Calculated properties

Formula & Space group & System & Functional & Remark & Result & measured \\
\hline
SiC & R-3m & -1.6% uniaxial strain along [11-20] & MEAM (force field) & - & lowest zone-centre optic mode frequency (negative when imaginary) 331.6 cm^-1 & - \\
CoPdNi2 & Pmm2 & -2.4% biaxial strain in the (010) plane & GGA-PBE & - & net magnetization 0.86 μB per atom & - \\
Li$_4$TeSeO$_8$ & Amm2 & +3% biaxial (001) strain at constant perpendicular cell length & MACE-MPA-0+D3(BJ) (machine-learned potential) & - & energy difference ΔE with respect to the unstrained lattice 7.436 meV per atom; mean in-plane stress σ$_∥$ (positive = tensile) 3.153 GPa & - \\
Zr$_2$Nb$_2$CrC$_5$ & R$\bar{3}$m & - & GGA-PBE & doubtful & volume 11.3 A^3/atom & - \\
Fe3CoPt3Ni5 & Pmmm & - & MACE-MPA-0 (machine-learned potential) & - & volume 12.5 A^3/atom & - \\
ordered Ta$_{0.5}$Nb$_{0.5}$N & P$\bar{6}$m2 & (0001)-plane biaxial strain: +1.5% & PET-MAD-S 1.6 (machine-learned potential) & - & volume 10.9 A^3/atom & - \\
HfSi$_3$C$_2$Ge$_2$ & P3m1 & - & rev-vdW-DF2 & - & ΔE$_f$ 0.06 eV/atom & - \\
TiNb2MoN4 & P3m1 & - & revPBE & - & density of states N(E) averaged over approximately E$_F$ ± 0.2 eV 0.396 states/eV per atom & - \\
CdCrTe$_2$ & Cm & - & PET-OMat-S (machine-learned potential) & not the ground state; doubtful & modulus of rigidity (Hill average) 8.11 GPa; isotropic Young's modulus in the Voigt–Reuss–Hill (VRH) scheme 22.71 GPa; highest Gamma-point phonon wavenumber of the calculated cell 194.6 cm^-1; Hill-averaged Poisson ratio 0.401; longitudinal sound speed in the polycrystalline material 3.050 km s⁻¹; polycrystalline shear wave velocity 1.242 km s⁻¹ & - \\
In$_2$O$_2$ClBr & Pmm2 & - & LDA & doubtful: it includes the strain energy of another functional's geometry & ΔE$_f$ -1.59 eV/atom & - \\
rock-salt MgS & Fm-3m & - & GGA-PBEsol & - & lattice constant a 5.180 Å; crystallographic density D$_x$ 2.694 g cm⁻³; mean NN distance 2.590 Å & a = 5.2 Å (298 K, X-ray powder diffraction), density 2.68 g/cm³ (cubic, 298 K) \\
wurtzite AlN & - & at p = 6 GPa & GGA-PBE & - & lowest zone-centre optic mode frequency (negative when imaginary) 235.6 cm^-1; mean electronic dielectric constant ε$_∞$ 4.505; long-wavelength index of refraction (isotropic average) 2.122; extraordinary minus ordinary refractive index 0.052 & AlN (P63mc) at ambient pressure: electronic permittivity 4.6, refractive index 2.15 (infrared) \\
Ga4B2N3Sb3 & Cm & - & r²SCAN & doubtful & density of states N(E) averaged over approximately E$_F$ ± 0.4 eV 0.234 states/eV per atom & - \\
AgBiNH & R3m & - & HSE06@PBE & - & calculated band gap E$_g$ 1.17 eV & - \\
Ba$_2$ZrTiO$_6$ & Fm$\bar{3}$m & (110)-plane biaxial strain: +0.8% & GGA-PBEsol & - & crystallographic density D$_x$ 6.197 g cm⁻³; mean NN distance 2.172 Å; min. O–1NN distance 1.980 Å; maximum first-shell O–neighbour separation r$_{max}$ 2.110 Å; perpendicular strain ε$_⊥$ along the (110) normal -0.525 % & - \\
corundum V$_2$O$_3$ & - & - & LDA & - & net magnetization 0.40 μB per atom & - \\